First-principles data

pre-perovskite lead(II) titanate (No. 87) (+0.75% equibiaxial strain in (001)) was studied in DFT-PBEsol, where its (001) out-of-plane strain equals -0.379 %.
CdAl₂O₄ (cadmium aluminum oxide) (No. 74) was studied in DFT-PBEsol, where its formation energy per atom equals -2.35 eV/atom. When CdAl2O4 (Fd-3m) is measured, the formation enthalpy is -1917 kJ/mol (298 K, Kubaschewski's thermochemical tables).
Within DFT (LDA), MgCdAlGa₃O₈ (No. 160) is found to have a formation energy per atom of -2.33 eV/atom.
Within SCAN, Ti₂CN (No. 59) (+1.6% strain applied along the [100] axis) is found to have a density of states N(E) averaged over approximately EF ± 0.2 eV of 0.268 states/eV per atom.
PbSnS₂ (No. 156) was studied in DFT (LDA), where its V/N equals 29.4 Å^3/atom.
Within DFT-PBEsol, Li₂InSb (No. 123) (+2.4% equibiaxial strain in (001)) is found to have a density of states N(E) averaged over approximately EF ± 0.2 eV of 0.307 states/eV per atom.
A 2D sheet of Sn₃Se₅S was studied in DFT-PBEsol, where its hole eff. mass (directional harmonic avg.) equals 0.399 mₑ.
ZrTaC₂ (No. 123) was studied in DFT-r2SCAN, where its density of states N(E) averaged over approximately EF ± 0.2 eV equals 0.268 states/eV per atom and its ⟨vF⟩ equals 8.002 10⁵ m/s.
Within DFT-PBE, SiO2 (I4/mmm) (at 6 GPa) is found to have a computed E_gap of 5.46 eV. In the lab, SiO2 (hexagonal, P3121) at ambient pressure shows a band gap of 8.9 eV (direct).
MgCdCu4Si2Se8 (Pm) (+2% biaxial strain in the (001) plane) was studied in CHGNet 0.3.0 (machine-learned potential), where its V/N equals 23.0 Å^3/atom.
hcp Hf (P63/mmc) (+1.5% biaxial strain in the (10-10) plane) was studied in DFT-PBEsol, where its density of states N(E) averaged over approximately EF ± 0.2 eV equals 0.832 states/eV per atom, its ⟨vF⟩ equals 3.771 10⁵ m/s, its energy relative to the unstrained structure equals 6.844 meV atom⁻¹ and its half-trace of the in-plane stress tensor (compression negative) equals 3.251 GPa.
Within revPBE, LuTaSe₄ (No. 115) (remark: doubtful) is found to have a density of states N(E) averaged over approximately EF ± 0.2 eV of 0.129 states/eV per atom.
Within PET-OMat-S (machine-learned potential), ordered Ta₀.₄Nb₀.₆N (No. 187) is found to have a V/N of 11.0 Å^3/atom.
Ba₃Al₂Pb₂ (No. 71) was studied in DFT-PBEsol, where its density of states N(E) averaged over approximately EF ± 0.2 eV equals 0.386 states/eV per atom.
RhCo₂Ni (No. 25) (+2.4% strain applied along the [010] axis) was studied in PET-OMat-S (machine-learned potential), where its V/N equals 12.0 Å^3/atom.
A 2D sheet of ordered Mg₀.₅Cd₀.₅Cl₂ (uniaxial strain of +4% in the sheet plane, transverse to the shortest primitive vector) was studied in DFT (LDA), where its ionization potential (IP) equals 8.16 eV.